formula; symmetry; system; method; result; observed
CoPtPd2Si4; Pm; -; r2SCAN meta-GGA; computed band gap 0.00 eV; -
ottemannite ditin trisulfide; -; (010) in-plane biaxial strain of +3%; rVV10; frequency of the lowest Γ-point optical mode (negative values denote imaginary frequencies) 24.82 cm^-1; -
rutile GeO2; P42/mnm; +1% biaxial strain in the (001) plane; GW (G0W0@PBEsol); computed smallest valence-to-conduction band gap at the same k-point 3.538 eV; unstrained GeO2 (rutile, P42/mnm): band gap = 4.68 eV (10 K, optical absorption)
CsCl; P63/mmc; -; GGA-PBEsol; computed smallest valence-to-conduction band gap at the same k-point 4.580 eV; CsCl (CsCl type, Pm-3m): band gap = 8.3 eV (mostly low-temperature values)
Cd2BVO6; R3, rhombohedral; -; rev-vdW-DF2; computed smallest valence-to-conduction band gap at the same k-point 2.548 eV; -
Ag3CuIn8; C222; -0.8% uniaxial strain along [100]; PBE+D3(BJ); computed band gap 0.00 eV; -
WSO6; I4/mmm, tetragonal; under an applied pressure of 7.5 GPa; GGA-PBE; computed band gap 1.11 eV; -
LaBiSc2O6; P4/mmm; -; HSE03; computed smallest valence-to-conduction band gap at the same k-point 2.720 eV; -